crystal, symmetry, system, theory, remark, result, measured
EuLa2Ga3, No. 123, -, WC, -, DOS within ~0.2 eV of E_F 1.213 states/eV per atom; near-E_F spin polarization 28.00 %; largest on-site spin moment 6.696 μ_B, -
VInBiF6, No. 143, -, r2SCAN meta-GGA, -, lowest optical-branch frequency at the BZ center (negative for an imaginary mode) 72.97 cm^-1, -
rhombohedral LaFeO3, R-3c, -1% uniaxial strain along [0001], PET-OMat-S (machine-learned potential), -, ΔE vs. the undeformed cell 0.798 meV/atom; uniaxial normal stress (compression negative) -2.082 GPa, -
Zn2GaPN4, No. 82, +2% biaxial strain in the (001) plane, PET-MAD-S 1.6 (machine-learned potential), without LO-TO splitting, highest phonon wavenumber at q = 0 (without LO–TO splitting) 852 cm^-1, -
La2PtTe, No. 166, -, r2SCAN+rVV10, -, formation energy from the elements -1.51 eV atom⁻¹, -
SbPTeSe2, Cm, on the lattice of SbAsTeSe2, DFT-LDA, -, calculated band-gap energy 0.00 eV, -
Ca2CdI6, No. 162, -, rVV10, -, shear modulus (VRH average) 8.17 GPa; E_VRH 21.15 GPa; c11 34.41 GPa; c12 11.71 GPa; c13 10.12 GPa; c33 23.88 GPa, -
Y3Ag4InSe8, No. 12, on the lattice of Y3Ag4InS8, DFT (PBEsol), -, calculated band-gap energy 0.32 eV, -
ZrRuFeSn, F-43m, -, HSEsol, without LO-TO splitting, highest phonon wavenumber at q = 0 (without LO–TO splitting) 249 cm^-1, -
Y2LuAlO6, No. 148, -, DFT (PBEsol), doubtful, direction-averaged hole mass m_h (harmonic mean) 1.590 m₀, -
BaSrAl4O8, P-31m, -, EV93, -, direction-averaged hole mass m_h (harmonic mean) 2.545 m₀, -
Mg3Y2Sc, No. 123, -, mBEEF, -, DOS within ~0.2 eV of E_F 1.104 states/eV per atom, -
cubic Laves phase NbCo2, -, -, HSE12s, -, cell volume per atom 12.4 Å^3/atom, volume = 12.95 Å³/atom (diffraction)
Na2Ag2TiSe4, C222, -, r2SCAN meta-GGA, -, formation energy from the elements -0.91 eV atom⁻¹, -
ordered AgGaS0.5Te1.5, No. 5, -, HISS+SOC, -, average electron effective mass 0.14 m₀, -
ordered AlP0.5Sb0.5, No. 26, -1% biaxial strain in the (001) plane, PBE0, -, calculated minimum vertical band gap 2.125 eV, -
Ca2PtAuP2, No. 187, +3% biaxial strain in the (001) plane, LAK, -, DOS within ~0.2 eV of E_F 0.214 states/eV per atom, -
wurtzite Si0.5Ge0.5, No. 186, at 1 GPa, HSE06 hybrid DFT, -, volumetric strain -1.137 %, -
ordered Hf0.5Ti2.5MoGa2, No. 12, +2.4% biaxial strain in the (001) plane, DFT (PBEsol), -, lowest optical-branch frequency at the BZ center (negative for an imaginary mode) 81.14 cm^-1, -
W2NbS3Se3, No. 8, -, r2SCAN+D3(BJ), -, avg. NN distance at the Nb site (6 neighbors) 2.478 angstrom, -
ordered Rb0.5K0.5CaSb, No. 99, -, PET-OMat-S (machine-learned potential), without LO-TO splitting, highest phonon wavenumber at q = 0 (without LO–TO splitting) 191 cm^-1, -
TiPd, P4/nmm, -, DFT (PBEsol), -, ρ × λ parallel to the c axis 16.07 10⁻¹⁶ Ω m², -
BaCdOSe, No. 186, -, PET-OMAD-S+D3(BJ) (machine-learned potential), -, bulk modulus B_0 54 GPa, -
Zr3GeO8, C2/m, -, TASK, -, direction-averaged hole mass m_h (harmonic mean) 2.104 m₀, -
FrRbAg2Te2, P-3m1, +3.38% shear strain between [11-20] and [1-100], HSE06 hybrid DFT, -, calculated minimum vertical band gap 1.115 eV; ΔE vs. the undeformed cell 2.298 meV/atom; shearing stress 0.583 GPa, -
Mg2HgZnS4, P3m1, -, PBEsol+D3(BJ), -, formation energy from the elements -1.00 eV atom⁻¹, -
ordered Mg0.5Cd0.5SiAs2, No. 82, -, r2SCAN meta-GGA, -, average electron effective mass 0.23 m₀, -
chalcostibite CuSbS2, Pnma, -2.4% uniaxial strain along [010], DFT (PBEsol), -, ΔE vs. the undeformed cell 3.167 meV/atom; uniaxial normal stress (compression negative) -2.130 GPa, -
Ti3CuAl2, No. 156, -, HSE06 hybrid DFT, doubtful: it includes the strain energy of another functional's geometry, formation energy from the elements -0.01 eV atom⁻¹, -
Rb2KInI4, No. 10, -, DFT (PBEsol), -, mean clamped-ion dielectric constant 3.596; zero-frequency electronic refractive index (directional average) 1.896, -
BaYCu2Ge2, No. 164, -, DFT (PBEsol), -, "c33 93.43 GPa; c44 33.33 GPa; intraband plasma frequency ω_p (isotropic average) 3.155 eV; basal-plane Drude plasma energy ħω_p 3.382 eV; unscreened plasma frequency along c 2.642 eV; product of resistivity and electron mean free path, averaged over directions 23.93 10⁻¹⁶ Ω m²", -
Ag6CuNiIn4, No. 8, -, vdW-DF3-opt2, doubtful, DOS within ~0.4 eV of E_F 0.345 states/eV per atom, -